Within DFT (r2SCAN), tetragonal VRhZn (P4/nmm, tetragonal) (biaxial ε∥ = -1%, (001) plane) (remark: without LO-TO splitting) is found to have an ω_max(Γ) of 346 1/cm. Within optB88-vdW, monoclinic ZnCdAt₄ (P2/m, monoclinic) (remark: doubtful: it includes the strain energy of another functional's geometry) is found to have a mixing energy relative to CdAt₂ and ZnAt₂ in the P-3m1 structure of 6.197 meV per atom. tetragonal Ti₃Zn₂Al (P4/mmm, tetragonal) was studied in AM05, where its mean density of states in a window of roughly ±0.2 eV centred on EF equals 1.004 states/eV per atom. rhombohedral InSiP (R3m, rhombohedral) was studied in DFT (r2SCAN), where its E_form equals -0.18 eV atom⁻¹. Within BEEF-vdW, orthorhombic Sc₄As₃S (Cmmm, orthorhombic) is found to have a mean atomic volume of 20.1 Å^3/atom. Within r2SCAN+rVV10, monoclinic Mg₆Zr₂NbPb₃ (C2/m, monoclinic) is found to have a mean atomic volume of 21.2 Å^3/atom. Within hybrid DFT (HSE06), trigonal PtCu₃Ag₂ (P-3m1, trigonal) (keeping the NiCu₃Ag₂ lattice) is found to have a softest optical mode frequency at q = 0 (negative if unstable) of 44.30 1/cm. Within optPBE-vdW, Cd2Hg3Zn3Se8 (P3m1) is found to have a calculated band-gap energy of 0.00 eV. monoclinic Y₂LuF₃Br₆ (C2/m, monoclinic) was studied in rVV10, where its conduction-band effective mass equals 0.69 m0. Within SevenNet-0 (machine-learned potential), cubic titanium trialuminide (remark: without LO-TO splitting) is found to have an ω_max(Γ) of 255 1/cm. Within r2SCAN+rVV10, orthorhombic NiPd₂O₄ (Cmmm, orthorhombic) is found to have a mean density of states in a window of roughly ±0.4 eV centred on EF of 0.594 states/eV per atom. Within hybrid DFT (HSE06), orthorhombic Mg₂Pd₂Al (Immm, orthorhombic) (uniaxially strained by +1.5% along [001], zero transverse strain) is found to have a softest optical mode frequency at q = 0 (negative if unstable) of 78.51 1/cm. monoclinic YPb₂SbO₆ (C2/m, monoclinic) was studied in DFT (r2SCAN), where its mean atomic volume equals 14.3 Å^3/atom. In the lab, YPb2SbO6 (C2/c) shows a volume of 14.33 Å³/atom (300 K, diffraction). TiAl (P4/mmm) (on the lattice of MnAl) was studied in HSEsol, where its mean density of states in a window of roughly ±0.2 eV centred on EF equals 0.536 states/eV per atom and its ⟨vF⟩ equals 5.261 10⁵ m/s. orthorhombic ScGa₂AlN₄ (Cmmm, orthorhombic) was studied in PBEsol on HSE06 bands + SOC, where its directionally averaged electron mobility at 300 K equals 814.0 cm²/Vs, its mean μe in the strained plane at 300 K equals 752.6 cm²/Vs and its cross-plane electron mobility (normal to the strained plane, 300 K) equals 936.8 cm²/Vs. Within DFT (r2SCAN), pyrochlore Lu₂V₂O₇ (Fd-3m, cubic) (at p = 6 GPa) is found to have a mean atomic volume of 10.7 Å^3/atom.